ordered AlAs0.5P0.5 [P-4m2] by GGA-PBE (remark: without LO-TO splitting) → highest phonon wavenumber at q = 0 (without LO–TO splitting) 405 cm^-1
CdTe by SevenNet-0 (machine-learned potential) (remark: without LO-TO splitting) → highest phonon wavenumber at q = 0 (without LO–TO splitting) 127 cm^-1; vs expt.: highest zone-centre phonon = 141 cm⁻¹ (Raman scattering)
Ge2Si [C2/m], at 2 GPa by Tersoff (force field) (remark: without LO-TO splitting) → highest phonon wavenumber at q = 0 (without LO–TO splitting) 514 cm^-1
SrCeO3 [P3m1], -1% biaxial strain in the (0001) plane by GGA-PBE (remark: without LO-TO splitting) → highest phonon wavenumber at q = 0 (without LO–TO splitting) 499 cm^-1
ordered W0.25Mo0.75N [P-3m1] by PET-MAD-S 1.6 (machine-learned potential) (remark: without LO-TO splitting) → highest phonon wavenumber at q = 0 (without LO–TO splitting) 533 cm^-1
FeSe, sheet, +1% uniaxial strain along a shortest lattice vector by GGA-PBE (remark: doubtful; without LO-TO splitting) → highest phonon wavenumber at q = 0 (without LO–TO splitting) 328 cm^-1
InN [F-43m], -1.6% biaxial strain in the (001) plane by PET-MAD-S 1.6 (machine-learned potential) (remark: without LO-TO splitting) → highest phonon wavenumber at q = 0 (without LO–TO splitting) 479 cm^-1; vs expt.: InN (F-43m): highest zone-centre phonon = 457 cm⁻¹ (film, Raman scattering)
SnSSe, freestanding sheet, -0.8% biaxial strain in its plane by GGA-PBEsol (remark: without LO-TO splitting) → highest phonon wavenumber at q = 0 (without LO–TO splitting) 332 cm^-1
Hf3Ge3N8 [Imm2] by r²SCAN+D3(BJ)-ATM (remark: without LO-TO splitting) → highest phonon wavenumber at q = 0 (without LO–TO splitting) 887 cm^-1
Ga4Al2P3As3 [P3m1] by GFN1-xTB (tight binding) (remark: without LO-TO splitting) → highest phonon wavenumber at q = 0 (without LO–TO splitting) 407 cm^-1
ordered AlSe0.5S0.5, freestanding sheet by PET-MAD-S 1.6+D3(BJ) (machine-learned potential) (remark: without LO-TO splitting) → highest phonon wavenumber at q = 0 (without LO–TO splitting) 459 cm^-1
La4Fe3O10 [I4/mmm] by MACE-MPA-0 (machine-learned potential) (remark: without LO-TO splitting) → highest phonon wavenumber at q = 0 (without LO–TO splitting) 614 cm^-1
Sb2STe2 [R3m] by r²SCAN+rVV10 (remark: without LO-TO splitting) → highest phonon wavenumber at q = 0 (without LO–TO splitting) 218 cm^-1
InGa2Al3P6 [P31m] by GGA-PBE (remark: without LO-TO splitting) → highest phonon wavenumber at q = 0 (without LO–TO splitting) 411 cm^-1
SnSi [Pmma] by DFT-LDA (remark: without LO-TO splitting) → highest phonon wavenumber at q = 0 (without LO–TO splitting) 418 cm^-1
Rb2Ca2Cl5Br [Cmmm] by PET-MAD-S 1.6+D3(BJ) (machine-learned potential) (remark: without LO-TO splitting) → highest phonon wavenumber at q = 0 (without LO–TO splitting) 299 cm^-1
ordered W0.5Mo0.5 [Cmmm], +0.8% uniaxial strain along [001] by EAM (force field) (remark: without LO-TO splitting) → highest phonon wavenumber at q = 0 (without LO–TO splitting) 262 cm^-1
Zn2SeS [P-4m2], +1% biaxial strain in the (001) plane by CHGNet 0.3.0 (machine-learned potential) (remark: without LO-TO splitting) → highest phonon wavenumber at q = 0 (without LO–TO splitting) 236 cm^-1
half-Heusler ScNiSb [F-43m] by GGA-PBEsol (remark: without LO-TO splitting) → highest phonon wavenumber at q = 0 (without LO–TO splitting) 247 cm^-1
RuNiSi2 [P4/mmm], at 1.5 GPa by GGA-PBE (remark: without LO-TO splitting) → highest phonon wavenumber at q = 0 (without LO–TO splitting) 437 cm^-1
AlPO4 [I-4] by MACE-MPA-0 (machine-learned potential) (remark: without LO-TO splitting) → highest phonon wavenumber at q = 0 (without LO–TO splitting) 1085 cm^-1
ZnSnPAs [Pmm2] by rev-vdW-DF2 (remark: without LO-TO splitting) → highest phonon wavenumber at q = 0 (without LO–TO splitting) 301 cm^-1
TaHf5C4Si2 [P-3m1] by PET-OMat-S (machine-learned potential) (remark: without LO-TO splitting) → highest phonon wavenumber at q = 0 (without LO–TO splitting) 645 cm^-1
In2Ga3AlN6 [Pm] by GFN1-xTB (tight binding) (remark: without LO-TO splitting) → highest phonon wavenumber at q = 0 (without LO–TO splitting) 519 cm^-1